Calculated properties

crystal & space group & case & functional & remark & result & lab value \\
\hline
Cd$_3$Mg$_3$S$_2$Se$_4$ & P3m1, trigonal & neutral Se$_{\mathrm{S}}$ (next to 4 Mg), 36 atoms per supercell & rMS-RPBEl & - & calculated largest gap near E$_F$ 1.554 eV; calculated energy gap between occupied and unoccupied states 1.554 eV & - \\
Ga7P3As4 & Imm2 & - & hybrid DFT (HSE06) & - & calculated largest gap near E$_F$ 1.878 eV; calculated energy gap between occupied and unoccupied states 1.878 eV & - \\
In3Ga5As8 & Pm & neutral Ga-on-In antisite (site 3 of 3), 32-atom cell & r²SCANh & - & calculated largest gap near E$_F$ 0.777 eV; calculated energy gap between occupied and unoccupied states 0.777 eV & - \\
8H-ZnS & P63mc & - & CAM-B3LYP & - & calculated largest gap near E$_F$ 6.138 eV; calculated energy gap between occupied and unoccupied states 6.138 eV & band gap = 3.83 eV (8H) \\
AgF$_6$KZr & P312, trigonal & - & PBEsol0 & - & calculated largest gap near E$_F$ 6.135 eV; calculated energy gap between occupied and unoccupied states 6.135 eV; shear modulus (VRH average) 8.42 GPa; VRH Young's modulus 22.45 GPa; stiffness matrix element C11 45.31 GPa; stiffness matrix element C12 30.39 GPa & - \\
rhombohedral AlLaO$_3$ & - & - & hybrid DFT (HSE06) & - & calculated largest gap near E$_F$ 5.310 eV; calculated energy gap between occupied and unoccupied states 5.310 eV & band gap = 5.6 eV (perovskite) \\
CuN$_2$P & I$\bar{4}$2d, tetragonal & Mo$_{\mathrm{P}}$, doped with 6.25% molybdenum & DFT (r2SCAN) & - & calculated largest gap near E$_F$ 0.760 eV; calculated energy gap between occupied and unoccupied states 0.760 eV & - \\
ordered In$_{0.25}$Ga$_{0.25}$Al$_{0.5}$N & P$\bar{4}$2c, tetragonal & neutral V$_{\mathrm{Al}}$ (site 1 of 2), 32 atoms per supercell & HLE17 & doubtful & calculated largest gap near E$_F$ 0.778 eV & - \\
ZrS2 & P63mc & Hf substituting for Zr, 1 in 8 & DFT (LDA) & - & calculated largest gap near E$_F$ 0.847 eV; calculated energy gap between occupied and unoccupied states 0.847 eV & undoped ZrS2 (1T, P-3m1): band gap = 1.68 eV \\
β-cristobalite SiO2 & I-42d & - & B1WC & - & calculated largest gap near E$_F$ 7.559 eV; calculated energy gap between occupied and unoccupied states 7.559 eV & SiO2 (amorphous, fused silica): band gap = 9.0 eV (298 K) \\
ordered Hg$_{0.25}$Zn$_{0.75}$Se$_{0.25}$Te$_{0.75}$ & Amm2, orthorhombic & - & hybrid DFT (HSE06) & - & calculated largest gap near E$_F$ 0.915 eV; calculated energy gap between occupied and unoccupied states 0.915 eV & - \\
F$_3$HLi$_4$ & Pm$\bar{3}$m, cubic & - & hybrid DFT (HSE06) & - & calculated largest gap near E$_F$ 8.594 eV; calculated energy gap between occupied and unoccupied states 8.594 eV & - \\
GaN$_4$Sc$_2$Y & Pm, monoclinic & Mg$_{\mathrm{Sc}}$ (site 2 of 2), sublattice concentration 1/8 & DFT-PBEsol & - & calculated largest gap near E$_F$ 1.411 eV; calculated energy gap between occupied and unoccupied states 0.000 eV & - \\
GaTaO4 & Cmmm & F substituting for O (next to 1 Ga and 2 Ta), 1 in 16 & DD-r²SCANH & - & calculated largest gap near E$_F$ 2.650 eV; calculated energy gap between occupied and unoccupied states 1.792 eV; total magnetization of the cell 1 μB; maximum atom-resolved spin moment 0.216 μB & undoped GaTaO4 (P2/c): band gap = 4.61 eV (powder, diffuse reflectance) \\
CoAsO4 & Pnc2 & Sn substituting for As, 1 in 4 & hybrid DFT (HSE06) & doubtful & calculated largest gap near E$_F$ 1.767 eV & - \\
ordered MoS$_{0.5}$Se$_{0.5}$Te & - & neutral V$_{\mathrm{Te}}$ (site 2 of 2) in a sheet, 36 atoms per supercell & hybrid DFT (HSE06) & - & calculated largest gap near E$_F$ 1.431 eV; calculated energy gap between occupied and unoccupied states 1.431 eV & - \\
Cs$_2$Fe$_2$I$_7$Te & P1, triclinic & middle one of the dopant pairs & hybrid DFT (HSE06) & not the ground state; doubtful: the run may have ended in a false, metastable or unconverged electronic or spin state & calculated largest gap near E$_F$ 0.973 eV; calculated energy gap between occupied and unoccupied states 0.973 eV; total magnetization of the cell 18 μB; maximum atom-resolved spin moment 3.902 μB & - \\
CaCr2O6 & C2/m & Y substituting for Ca, 1 in 4 & hybrid DFT (HSE06) & - & calculated largest gap near E$_F$ 1.070 eV; calculated energy gap between occupied and unoccupied states 0.000 eV; total magnetization of the cell 9 μB; maximum atom-resolved spin moment 1.596 μB & - \\
ordered AgGaS$_{0.5}$Te$_{1.5}$ & C2, monoclinic & Sb$_{\mathrm{Te}}$ (site 1 of 2), sublattice concentration 1/12 & hybrid DFT (HSE06) & doubtful & calculated largest gap near E$_F$ 0.594 eV & - \\
ordered GaTe$_{0.75}$S$_{0.25}$ & P$\bar{3}$m1, trigonal & - & HSE06+D3(BJ) & - & calculated largest gap near E$_F$ 0.670 eV; calculated energy gap between occupied and unoccupied states 0.670 eV & - \\
ordered CdS$_{0.25}$Se$_{0.5}$Te$_{0.25}$ & Pma2, orthorhombic & neutral Te$_{\mathrm{Se}}$ (site 1 of 2), 32 atoms per supercell & DFT-PBEsol & - & calculated largest gap near E$_F$ 0.407 eV; calculated energy gap between occupied and unoccupied states 0.407 eV & - \\
Lu2Sn2O7 & Fd-3m & Sr substituting for Lu, 1 in 8 & hybrid DFT (HSE06) & doubtful: the moment doesn't fit the electron count, so bands are partly filled on this k-mesh & calculated largest gap near E$_F$ 4.241 eV; calculated energy gap between occupied and unoccupied states 0.000 eV; total magnetization of the cell 0.751 μB; maximum atom-resolved spin moment 0.085 μB & - \\
pilsenite (Bi$_4$Te$_3$) & - & - & CAM-B3LYP & doubtful & calculated largest gap near E$_F$ 1.692 eV; calculated energy gap between occupied and unoccupied states 1.692 eV & - \\
F$_5$Fr$_4$Tl & I4, tetragonal & - & HLE17 & - & calculated largest gap near E$_F$ 5.953 eV; calculated energy gap between occupied and unoccupied states 5.953 eV & - \\